Simulation summary

Crystal & Space group & System & expt. & Theory & Remark & Result \\
\hline
SrFe2P2 & I4/mmm & (101) surface, 7.1 Å film & - & MACE-MPA-0 (machine-learned potential) & - & surface energy σ 1.5 J/m^2 \\
tetragonal MoIr2Co & I4/mmm, tetragonal & - & - & r2SCAN+rVV10 & - & electronic DOS in a window of about ±0.4 eV centered on the Fermi energy 0.632 states/eV per atom; spin polarization near the Fermi level -14.17 %; largest on-site spin moment 1.787 μB \\
orthorhombic Mg2VO3 & Immm, orthorhombic & - & - & DFT-HSE06 & - & computed largest energy gap near the Fermi level 3.274 eV; computed HOMO-LUMO energy gap ΔEHL 3.274 eV; largest on-site spin moment 2.338 μB \\
orthorhombic HfCrCo & Amm2, orthorhombic & - & - & DFT-PBEsol & - & electronic DOS in a window of about ±0.4 eV centered on the Fermi energy 1.121 states/eV per atom \\
tetragonal Hf2Ni2Sn & P4_2/mnm, tetragonal & - & - & DFT-HSE06 & - & computed energy gap 0.0 eV \\
monoclinic lanthanum vanadate & - & Ru_{V} defect, sublattice concentration 1/4 & LaVO4 (P21/c): optical gap 3.4 eV (roughly, from a Tauc plot that assumes an indirect gap, at room temperature, by diffuse reflectance, on a polycrystal) & DFT-PBEsol & doubtful & computed largest energy gap near the Fermi level 1.440 eV \\
trigonal Mg3IrCu2 & P-3m1, trigonal & (10-10) surface plane, film 7.6 angstroms in thickness & - & DFT (LDA) & - & WF 3.6 eV \\
Sc2PBi & R3m & - & - & DFT-PBEsol & - & electronic DOS in a window of about ±0.2 eV centered on the Fermi energy 0.736 states/eV per atom; Fermi-surface average of vF 3.908 10⁵ m/s \\
monoclinic HfZrSn2S8 & C2/m, monoclinic & neutral Hf_{i} defect, 24-atom cell, μi = μi(pure element) & - & PET-MAD-S 1.6+D3(BJ) (machine-learned potential) & doubtful: a label or description may not fit the structure that was computed & formation enthalpy -3.7 eV \\
monoclinic NbWCN & Cm, monoclinic & neutral V_{N} defect (next to 1 Nb and 5 W), 24-atom cell, μi = μi(pure element) & - & DFT-PBEsol & - & formation enthalpy 4.1 eV \\
hexagonal Sc3Co2In4 & P-6, hexagonal & Mn_{Co} defect (6-fold site), sublattice concentration 1/6 & - & DFT-r2SCAN & - & energy of substitution 0.1 eV \\
NiSn2 & Pnma & (010) surface, 4.0 Å film & - & DFT-PBEsol & - & WF 4.5 eV \\
tetragonal BaRh2P2 & I4/mmm, tetragonal & Fe_{Rh} defect, sublattice concentration 1/10 & - & N12 & - & energy of substitution 0.0 eV \\
orthorhombic La2Ni3 & Cmce, orthorhombic & (110) surface plane, film 4.4 angstroms in thickness & - & DFT-r2SCAN & - & WF 2.6 eV \\
1T-niobium disulfide & P-3m1, trigonal & Sb_{Nb} defect, sublattice concentration 1/9 & - & mBEEF & doubtful: it includes the strain energy of another functional's geometry & energy of substitution 2.4 eV \\
ZnCd4Se2S3 & C2 & - & - & DFT-HSE06 & - & density 4.984 g/cc; average distance from each atom to its closest neighbor 2.478 Å; cell parameter a 13.14 Å; lattice constant b 5.902 Å; c 9.305 Å; β angle of the conventional unit cell 134.7 ° \\